In experiments on SnO2 (rutile, P42/mnm), the electron mobility is 240 cm²/(V s) (highest reported, undoped). At the PBEsol on HSE06 bands with spin–orbit coupling level, tetragonal rutile SnO2 ((001) biaxial strain, ε = -0.5%) shows an electron mobility at 300 K (mean over directions) of 330.4 cm²/(V s), an electron mobility at 300 K (in the strained plane, on average) of 282.8 cm²/(V s) and an electron mobility at 300 K (normal to the strained plane) of 425.6 cm²/(V s).
Measurements on ZnS (cubic, -43m, F-43m) find an electron mobility of 165 cm²/(V s) (300 K, undoped). Measurements on unstrained ZnS (cubic, F-43m) find a hole mobility of 0.001 m²/(V s) (298 K). According to PBEsol on HSE06 bands with spin–orbit coupling, zinc-blende ZnS (space group F-43m) (-1.5% uniaxial strain along [111]) has an electron mobility at 300 K (mean over directions) of 464.8 cm²/(V s), an electron mobility at 300 K (along the stress) of 443.9 cm²/(V s), an electron mobility at 300 K (across the stress, on average) of 475.3 cm²/(V s), a hole mobility at 300 K (mean over directions) of 69.97 cm²/(V s), a hole mobility at 300 K (along the stress) of 139.6 cm²/(V s) and a hole mobility at 300 K (across the stress, on average) of 35.17 cm²/(V s).
In the lab, InP (F-43m) at ambient pressure shows an electron mobility of 4600 cm²/(V s) (295 K) and a hole mobility of 150 cm²/(V s) (low-field). At the PBEsol on HSE06 bands with spin–orbit coupling level, zinc-blende InP (at 2 GPa) shows an electron mobility at 300 K (mean over directions) of 3396 cm²/(V s) and a hole mobility at 300 K (mean over directions) of 184.7 cm²/(V s).
As measured, ZnO (adamantine, P63mc) has an electron mobility of 200 cm²/(V s) (300 K, Hall mobility). At the PBEsol on HSE06 bands with spin–orbit coupling level, B3 ZnO shows an electron mobility at 300 K (mean over directions) of 310.1 cm²/(V s), an electron mobility at 300 K (along the stress) of 310.1 cm²/(V s) and an electron mobility at 300 K (across the stress, on average) of 310.1 cm²/(V s).
At the PBEsol on HSE06 bands with spin–orbit coupling level, GaBP2 (space group R3m) shows an electron mobility at 300 K (mean over directions) of 478.0 cm²/(V s), an electron mobility at 300 K (in the basal plane) of 440.0 cm²/(V s), an electron mobility at 300 K (along c) of 553.9 cm²/(V s), an electron mobility at 300 K (in the strained plane, on average) of 440.0 cm²/(V s), an electron mobility at 300 K (normal to the strained plane) of 553.9 cm²/(V s) and a hole mobility at 300 K (mean over directions) of 550.2 cm²/(V s).
Experiment gives BP (F-43m) a hole mobility of 500 cm²/(V s) (1e+18 carriers per cm³, 295 K). Experiment gives unstrained BP (F-43m) an electron mobility of 40 cm²/(V s) (300 K). At the PBEsol on HSE06 bands with spin–orbit coupling level, zinc-blende BP (+1.6% axial strain in the [001] direction) shows an electron mobility at 300 K (mean over directions) of 1688 cm²/(V s), an electron mobility at 300 K (along the stress) of 2360 cm²/(V s), an electron mobility at 300 K (across the stress, on average) of 1352 cm²/(V s), a hole mobility at 300 K (mean over directions) of 1891 cm²/(V s), a hole mobility at 300 K (along the stress) of 2373 cm²/(V s) and a hole mobility at 300 K (across the stress, on average) of 1650 cm²/(V s).
At the PBEsol on HSE06 bands with spin–orbit coupling level, rutile GeO2 (space group P4_2/mnm) ((001) biaxial strain, ε = -0.75%) shows an electron mobility at 300 K (mean over directions) of 408.4 cm²/(V s), an electron mobility at 300 K (in the strained plane, on average) of 357.1 cm²/(V s) and an electron mobility at 300 K (normal to the strained plane) of 510.9 cm²/(V s).
According to PBEsol on HSE06 bands with spin–orbit coupling, B1 MgS (+3% [110]/[001] shear strain) has an electron mobility at 300 K (mean over directions) of 140.2 cm²/(V s) and a hole mobility at 300 K (mean over directions) of 30.40 cm²/(V s).
At the PBEsol on HSE06 bands with spin–orbit coupling level, ScInN2 (space group R-3m) (+3.6% [0001]/[1-100] shear strain) shows an electron mobility at 300 K (mean over directions) of 132.3 cm²/(V s) and a hole mobility at 300 K (mean over directions) of 137.4 cm²/(V s).
According to PBEsol on HSE06 bands with spin–orbit coupling, ScAlN2 (space group P3m1) ((0001) biaxial strain, ε = +1.6%) has an electron mobility at 300 K (mean over directions) of 292.2 cm²/(V s), an electron mobility at 300 K (in the strained plane, on average) of 366.6 cm²/(V s), an electron mobility at 300 K (normal to the strained plane) of 143.3 cm²/(V s), a hole mobility at 300 K (mean over directions) of 11.44 cm²/(V s), a hole mobility at 300 K (in the strained plane, on average) of 3.911 cm²/(V s) and a hole mobility at 300 K (normal to the strained plane) of 26.50 cm²/(V s).
According to PBEsol on HSE06 bands with spin–orbit coupling, AlB3N4 (space group P-43m) (+2.25% [110]/[001] shear strain) has an electron mobility at 300 K (mean over directions) of 742.0 cm²/(V s) and a hole mobility at 300 K (mean over directions) of 224.6 cm²/(V s).
According to PBEsol on HSE06 bands with spin–orbit coupling, ZnSiN2 (space group R3m) has an electron mobility at 300 K (mean over directions) of 779.6 cm²/(V s), an electron mobility at 300 K (in the basal plane) of 921.5 cm²/(V s), an electron mobility at 300 K (along c) of 495.8 cm²/(V s), an electron mobility at 300 K (in the strained plane, on average) of 921.5 cm²/(V s), an electron mobility at 300 K (normal to the strained plane) of 495.8 cm²/(V s) and a hole mobility at 300 K (mean over directions) of 50.08 cm²/(V s).
At the PBEsol on HSE06 bands with spin–orbit coupling level, NaInO2 (space group R-3m) shows an electron mobility at 300 K (mean over directions) of 187.2 cm²/(V s), an electron mobility at 300 K (in the basal plane) of 206.8 cm²/(V s), an electron mobility at 300 K (along c) of 148.2 cm²/(V s), an electron mobility at 300 K (along the stress) of 148.2 cm²/(V s) and an electron mobility at 300 K (across the stress, on average) of 206.8 cm²/(V s).
In the lab, Al0.5Ga0.5N (alloy, P63mc) shows an electron mobility of 74 cm²/(V s) (film, 4.4e+18 carriers per cm³, n-type, Si-In co-doped). In the lab, Al0.5Ga0.5N (alloy, wurtzite, P63mc) shows a hole mobility of 2.7 cm²/(V s) (film, 2.2e+17 carriers per cm³, p-type, Mg-doped, on AlN/sapphire template). According to PBEsol on HSE06 bands with spin–orbit coupling, GaAlN2 (space group P4/mmm) ((001) biaxial strain, ε = +2.4%) has an electron mobility at 300 K (mean over directions) of 649.4 cm²/(V s), an electron mobility at 300 K (in the strained plane, on average) of 609.3 cm²/(V s), an electron mobility at 300 K (normal to the strained plane) of 729.6 cm²/(V s), a hole mobility at 300 K (mean over directions) of 92.13 cm²/(V s), a hole mobility at 300 K (in the strained plane, on average) of 59.55 cm²/(V s) and a hole mobility at 300 K (normal to the strained plane) of 157.3 cm²/(V s).
Experimentally, CdS (P63mc) has an electron mobility of 340 cm²/(V s) (wurtzite), an electron mobility of 265 cm²/(V s) (in the basal plane, 295 K, drift mobility, time of flight), an electron mobility of 300 cm²/(V s) (1.4e+17 carriers per cm³, 300 K, Hall mobility, d.c. Hall effect), a hole mobility of 50 cm²/(V s) (hexagonal, 300 K, highest reported), a hole mobility of 15 cm²/(V s) (in the basal plane, 295 K, drift mobility, time of flight) and a hole mobility of 0.005 m²/(V s) (300 K, pure). At the PBEsol on HSE06 bands with spin–orbit coupling level, greenockite (CdS) shows an electron mobility at 300 K (mean over directions) of 384.2 cm²/(V s), an electron mobility at 300 K (in the basal plane) of 391.7 cm²/(V s), an electron mobility at 300 K (along c) of 369.3 cm²/(V s), a hole mobility at 300 K (mean over directions) of 25.18 cm²/(V s), a hole mobility at 300 K (in the basal plane) of 27.89 cm²/(V s) and a hole mobility at 300 K (along c) of 19.76 cm²/(V s).
According to PBEsol on HSE06 bands with spin–orbit coupling, zinc-blende SiGe ((001) biaxial strain, ε = -1%) has an electron mobility at 300 K (mean over directions) of 1130 cm²/(V s), an electron mobility at 300 K (in the strained plane, on average) of 909.1 cm²/(V s), an electron mobility at 300 K (normal to the strained plane) of 1572 cm²/(V s), a hole mobility at 300 K (mean over directions) of 3312 cm²/(V s), a hole mobility at 300 K (in the strained plane, on average) of 3612 cm²/(V s) and a hole mobility at 300 K (normal to the strained plane) of 2711 cm²/(V s).
According to PBEsol on HSE06 bands with spin–orbit coupling, MgZnO2 (space group R3m) has an electron mobility at 300 K (mean over directions) of 197.8 cm²/(V s), an electron mobility at 300 K (in the basal plane) of 196.6 cm²/(V s), an electron mobility at 300 K (along c) of 200.3 cm²/(V s), an electron mobility at 300 K (along the stress) of 196.6 cm²/(V s) and an electron mobility at 300 K (across the stress, on average) of 198.4 cm²/(V s).
According to PBEsol on HSE06 bands with spin–orbit coupling, zinc-blende MgTe has an electron mobility at 300 K (mean over directions) of 442.4 cm²/(V s) and a hole mobility at 300 K (mean over directions) of 30.84 cm²/(V s).
According to PBEsol on HSE06 bands with spin–orbit coupling, antifluorite Na2Se (space group Fm-3m) (-1% biaxial strain in the (110) plane) has an electron mobility at 300 K (mean over directions) of 104.3 cm²/(V s), an electron mobility at 300 K (in the strained plane, on average) of 104.5 cm²/(V s) and an electron mobility at 300 K (normal to the strained plane) of 104.0 cm²/(V s).
At the PBEsol on HSE06 bands with spin–orbit coupling level, GaAlP2 (space group P-4m2) ((110) biaxial strain, ε = +1.2%) shows an electron mobility at 300 K (mean over directions) of 355.0 cm²/(V s), an electron mobility at 300 K (in the strained plane, on average) of 463.4 cm²/(V s), a hole mobility at 300 K (mean over directions) of 250.6 cm²/(V s), a hole mobility at 300 K (in the strained plane, on average) of 224.1 cm²/(V s) and a hole mobility at 300 K (normal to the strained plane) of 303.6 cm²/(V s).
Measurements on BN (F-43m) find an electron mobility of 200 cm²/(V s) (zincblende, n-type, highest achieved, donor density 6e16 cm-3) and a hole mobility of 500 cm²/(V s) (cubic, 5e+18 carriers per cm³, Hall mobility, p-type). At the PBEsol on HSE06 bands with spin–orbit coupling level, c-BN shows an electron mobility at 300 K (mean over directions) of 1141 cm²/(V s), an electron mobility at 300 K (in the strained plane, on average) of 1141 cm²/(V s), an electron mobility at 300 K (normal to the strained plane) of 1141 cm²/(V s), a hole mobility at 300 K (mean over directions) of 345.0 cm²/(V s), a hole mobility at 300 K (in the strained plane, on average) of 345.0 cm²/(V s) and a hole mobility at 300 K (normal to the strained plane) of 345.0 cm²/(V s).
In experiments on CdTe (F-43m), the electron mobility is 1050 cm²/(V s) (300 K, undoped). In experiments on unstrained CdTe (F-43m), the hole mobility is 100 cm²/(V s) (295 K). At the PBEsol on HSE06 bands with spin–orbit coupling level, zinc-blende CdTe ((001) biaxial strain, ε = +1%) shows an electron mobility at 300 K (mean over directions) of 1289 cm²/(V s), an electron mobility at 300 K (in the strained plane, on average) of 1284 cm²/(V s), an electron mobility at 300 K (normal to the strained plane) of 1300 cm²/(V s), a hole mobility at 300 K (mean over directions) of 112.0 cm²/(V s), a hole mobility at 300 K (in the strained plane, on average) of 101.3 cm²/(V s) and a hole mobility at 300 K (normal to the strained plane) of 133.5 cm²/(V s).
Experimentally, unstrained SiC (hexagonal polytype, listed as wurtzite, P63mc) has an electron mobility of 400 cm²/(V s) (300 K). Experimentally, unstrained SiC (phase not stated) has a hole mobility of 40 cm²/(V s) (300 K, drift mobility, purest material). According to PBEsol on HSE06 bands with spin–orbit coupling, 2H-SiC ((0001) biaxial strain, ε = -1.5%) has an electron mobility at 300 K (mean over directions) of 1652 cm²/(V s), an electron mobility at 300 K (normal to the strained plane) of 2217 cm²/(V s), a hole mobility at 300 K (mean over directions) of 138.6 cm²/(V s), a hole mobility at 300 K (in the strained plane, on average) of 149.8 cm²/(V s) and a hole mobility at 300 K (normal to the strained plane) of 116.1 cm²/(V s).
When unstrained GaAs (F-43m) is measured, the hole mobility is 400 cm²/(V s) (300 K, handbook's upper value for pure samples). When unstrained GaAs (zinc blende, F-43m) is measured, the electron mobility is 0.85 m²/(V s), or 8500 cm²/(V s) (298 K). At the PBEsol on HSE06 bands with spin–orbit coupling level, zinc-blende GaAs ((001) biaxial strain, ε = +1.5%) shows an electron mobility at 300 K (mean over directions) of 10050 cm²/(V s), an electron mobility at 300 K (in the strained plane, on average) of 9797 cm²/(V s), an electron mobility at 300 K (normal to the strained plane) of 10550 cm²/(V s), a hole mobility at 300 K (mean over directions) of 797.5 cm²/(V s), a hole mobility at 300 K (in the strained plane, on average) of 578.1 cm²/(V s) and a hole mobility at 300 K (normal to the strained plane) of 1236 cm²/(V s).